## HfZr2TiO8 in P2/m, +2% biaxial strain in the (001) plane, other dimensions held
PBEsol results
calculated min. direct gap: 2.311 eV

## Sn2GeSi in P3m1, #156
PBEsol results
lattice constant a: 4.258 angstrom
unit cell dimension c: 7.028 angstrom
D_calc: 5.088 g cm⁻³
average nearest-neighbor distance ⟨dNN⟩: 2.516 angstrom

## CuAu-ordered InGaP2, (001) plane strained biaxially by +3%
PET-OMat-S (machine-learned potential) results
V/N: 24.3 Å³/atom

## SnPb2Se2Te in P3m1, #156
rev-vdW-DF2 results
D_calc: 7.476 g cm⁻³
average nearest-neighbor distance ⟨dNN⟩: 3.082 angstrom
lattice constant a: 4.410 angstrom
unit cell dimension c: 10.80 angstrom
⟨dNN⟩ (Pb site, 6-fold coordination): 3.129 angstrom

## Ce4AuPdCu2 in Pmmm, #47, at a pressure of 2 GPa
PBE results
lattice constant a: 4.148 angstrom
unit-cell parameter b: 6.356 angstrom
unit cell dimension c: 6.347 angstrom
D_calc: 9.833 g cm⁻³
average nearest-neighbor distance ⟨dNN⟩: 2.948 angstrom
minimum first-shell coordination distance d_min of Pd: 3.095 angstrom

## indium mononitride (InN), (0001) plane strained biaxially by +1%
PBE results
εzz (z normal to the (0001) plane): -0.747 %

## rhombohedral elemental antimony in R-3m, #166, ε_[1-100] = -1.5%, uniaxial
SevenNet-l3i5 (machine-learned potential) results
V/N: 32.0 Å³/atom
measured: unstrained Sb (R-3m): volume 30.21 Å³/atom (299 K, diffraction)

## GaB2N3 in P-6m2, #187
rev-vdW-DF2 results
DOS near EF (about ±0.4 eV): 0.278 states/eV per atom

## tetrataenite (FeNi)
r2SCAN results
longitudinal acoustic velocity (polycrystalline average): 5.904 km/s
polycrystalline shear wave velocity: 3.036 km/s
θD from the mean sound velocity: 452.9 K
measured: FeNi (alloy, Fm-3m): Debye temperature 419 K (from elastic constants, from low-temperature single-crystal elastic constants)

## PbSi3Ge4 in P3m1, #156
PET-OMat-S (machine-learned potential) results
polycrystalline shear modulus in the Voigt-Reuss-Hill approximation: 29.30 GPa
E_VRH: 74.96 GPa
elastic modulus C11: 95.90 GPa
elastic modulus C12: 30.43 GPa
elastic modulus C13: 40.71 GPa
elastic modulus C33: 93.96 GPa

## GeSb2S4 in R3m, #160
r2SCAN results
remark: doubtful: it includes the strain energy of another functional's geometry
ΔEf: -0.20 eV per atom

## RbRe2O6 in Fd-3m
PBEsol results
DOS near EF (about ±0.4 eV): 0.605 states/eV per atom
spin polarisation in the vicinity of the Fermi level: 2.06 %

## Y2MnFeO6 in Fm-3m, #225
PET-OMat-S (machine-learned potential) results
remark: without LO-TO splitting
highest phonon wavenumber at q = 0 (without LO–TO splitting): 731 cm⁻¹

## Rb2CoZnF6 in P4/mmm, #123
PBE+U results
maximum atom-resolved spin moment: 2.810 μB

## NbW2Mo2Si10 in Fmmm, #69, (100) plane strained biaxially by +1.6%
PET-OMAD-S (machine-learned potential) results
energy difference ΔE with respect to the unstrained lattice: 10.34 meV/atom
average in-plane stress (σxx + σyy)/2 (tensile > 0): 7.338 GPa

## cubic lead titanium oxide
RPBE results
calculated band gap: 1.70 eV